Computed values

BaSc2ZrO6 in R32 was studied in DFT (PBEsol), where its mean atomic volume equals 13.1 Å3/atom.
Sn3SiO8 in C2 was studied in SevenNet-l3i5 (machine-learned potential), where its mean atomic volume equals 13.4 Å3/atom.
Within DFT (PBE), chalcopyrite lithium indium diselenide is found to have a mean atomic volume of 27.0 Å3/atom.
BiRuO3 in R3c was studied in MACE-MPA-0 (machine-learned potential), where its mean atomic volume equals 12.8 Å3/atom.
lautite (CuAsS) in Pnma (+2% biaxial strain in the (001) plane) was studied in r2SCAN meta-GGA, where its mean atomic volume equals 19.6 Å3/atom. As measured, unstrained CuAsS (Pnma) has a volume of 19.35 Å³/atom (298 K, diffraction).
B2NP in P-6m2 was studied in DFT-LDA, where its mean atomic volume equals 11.8 Å3/atom.
Within PBE+rVV10L, PdNi3Ge2Si2 in Pm (ε_biax = +1.6% in the (100) plane) is found to have a mean atomic volume of 13.9 Å3/atom.
SiGe3 in P3m1 (ε_biax = -1.5% in the (0001) plane) was studied in r2SCAN meta-GGA, where its mean atomic volume equals 21.5 Å3/atom.